First-principles data

Mg2SnSiS6O24 (R3) / r2SCANh / volume 12.3 Å³/atom
CaF2 (Fm-3m) / DFT-HSE06 / volume 13.6 Å³/atom; vs lab value: volume = 13.58 Å³/atom (diffraction)
Nb12Ga3BO36 (Cm) / r2SCANh / volume 11.8 Å³/atom
GaBe2CuTe4 (I-42m) / r2SCAN+rVV10 / volume 24.6 Å³/atom